Computed values

PBEsol gives Rb2Tl8S5 (I422) a net spin moment of 0.00 Bohr magnetons per atom.
r2SCAN+U predicts that Fe3CrO6 (Cm) has a maximum atomic magnetic moment μ_max of 3.91 Bohr magnetons, a magnetic polarization J of 0.32 T and an energy of the lowest non-ferromagnetic order relative to the ferromagnetic state of -194 meV per magnetic atom.
r2SCAN+rVV10 with independent particles and G0W0's gap, at long wavelengths predicts that K5NaP2 (P-6m2) (gap: G0W0, wavelength: 589, thickness: 500) has an independent-particle refractive index in the long-wavelength limit of 2.38 and a Δn(ω→0) in the IPA of 0.061.
r2SCAN gives BaCu2O2F2 (I41) a transport spin polarization for the optimal current direction of 0.0 %, a maximal altermagnetic spin-splitting energy of 0.00 eV, a mean altermagnetic band splitting of 0.000 eV and an energy of the lowest non-altermagnetic order relative to the lowest altermagnetic order of -1.5 meV per magnetic atom.
r2SCAN gives MnMo2O7 (P-6m2) a theoretical minimum direct energy gap of 2.22 eV.
r2SCAN+rVV10 gives Li2BaAg2 (P4/nmm) an enthalpy of formation of -0.06 eV per atom.
r2SCAN+U predicts that CoFe3Al2O8 (Imm2) has an enthalpy of formation of -2.22 eV per atom.
r2SCAN+U gives TlFeCrF6 (Imma) a theoretical energy band gap of 2.01 eV.
HSE06 predicts that KCaSb (F-43m) has a theoretical minimum direct energy gap of 2.57 eV.
r2SCAN+U predicts that NaFe2O3 (P21/m) has a net spin moment of 0.17 Bohr magnetons per atom.
r2SCAN+rVV10 predicts that Cs3Zr2I9 (P63/mmc) has a density of 4.81 g/cm³, a formation energy ΔEcp relative to the most competing phases of -5 meV per atom and an E_coh of 3.36 eV per atom.
HSE06 gives CoFeF6 (P21/c) a maximum atomic magnetic moment μ_max of 4.11 Bohr magnetons, a magnetic polarization J of 0.00 T and an energy of the lowest non-ferromagnetic order relative to the ferromagnetic state of -143 meV per magnetic atom.
r2SCAN+U predicts that K2MnO3 (Cmcm) has an enthalpy of formation of -1.84 eV per atom.
r2SCAN predicts that cubic sodium molybdate has a V/N of 13.3 A^3/atom. As measured, it has a volume of 13.50 Å³/atom (298 K, diffraction).
r2SCAN predicts that MnNiBe (I4mm) has an enthalpy of formation of -0.22 eV per atom.
PBE predicts that MnO2 (manganese dioxide) (C2/m) has an enthalpy of formation of -1.66 eV per atom. Measurements on MnO2 (β, P42/mnm) find a formation enthalpy of -520 kJ/mol (298.15 K).